Simulation summary

W4BC (space group P2/c), superlattice with 1/1 periodicity
functional: HSE06 hybrid DFT
remark: doubtful: it includes the strain energy of another functional's geometry
formation energy: -0.1 eV/atom

AgScS2 (space group I-42d)
functional: rVV10
calculated band gap: 1.7 eV

Ti2Cu3 (space group P4/nmm)
functional: r2SCAN meta-GGA
remark: doubtful: it includes the strain energy of another functional's geometry
formation energy: -0.1 eV/atom
lab value: formation enthalpy = -46.8 kJ/mol (calorimetry)

BaMgSbH (space group P4/nmm)
functional: DFT-LDA
remark: doubtful: it includes the strain energy of another functional's geometry
formation energy: -0.8 eV/atom

MnCoN2 (space group P-4m2), superlattice with 2/2 periodicity
functional: RPA@r2SCAN
formation energy: 0.0 eV/atom

LaAmI6 (space group P-3), superlattice with 2/2 periodicity
functional: HISS
largest spin moment on one atom: 5.946 μB

Zr2PdAuGa2 (space group P-3m1), superlattice with 2/2 periodicity
functional: DFT-LDA
volume: 17 Å³/atom

Ca2PdIrIn (space group Pmmm), 1 + 1 superlattice
functional: DFT (PBEsol)
density of states within about 0.4 eV of the Fermi level: 0.463 states/eV per atom

RbCuC2 (space group P42/mmc)
functional: PET-OMat-S (machine-learned potential)
formation energy: 0.2 eV/atom

Ti2Ta2NbWCo2 (space group P-4m2), superlattice with 2/2 periodicity
functional: PET-OMat-S (machine-learned potential)
volume: 15 Å³/atom

Zr2WAu (space group P4/mmm)
functional: SevenNet-l3i5 (machine-learned potential)
volume: 20 Å³/atom

hexagonal close-packed Al
functional: PET-MAD-S 1.6 (machine-learned potential)
bulk modulus: 86 GPa
lab value: Al (Fm-3m): bulk modulus = 70 GPa

AlGaN2 (space group P3m1), 1 + 1 superlattice
functional: HSE06 hybrid DFT
density: 4.780 g/cm³
mean distance to the nearest neighbour: 1.902 Å
lattice constant a: 3.138 Å
lattice constant c: 5.079 Å
mean distance from Ga to its 4 nearest neighbours: 1.935 Å
mean distance from Al to its 4 nearest neighbours: 1.898 Å

ordered CrCoAl0.5Ga0.5 (space group Aem2), superlattice with 2/2 periodicity
functional: DFT (PBEsol)
volume: 11 Å³/atom

IrSnSe (space group P21/c)
functional: HSE06 hybrid DFT
mean distance from Se to its 4 nearest neighbours: 2.537 Å

Nb5V5Pd2 (space group Pmmm), 1 + 1 superlattice
functional: OFR2
calculated band gap: 0.0 eV